Q: What does a calculation of Ce³⁺'s light (PBEsol ΔSCF and a learned potential's force constants) give for BaBeO2 (Cmce)?
A: The width of each of the two Ce³⁺ emission bands at room temperature is 313 meV.

Q: What does a calculation of Ce³⁺'s light (PBEsol ΔSCF and a learned potential's force constants) give for LuAlO3 (Pnma, #62)?
A: The width of each of the two Ce³⁺ emission bands at room temperature is 288 meV.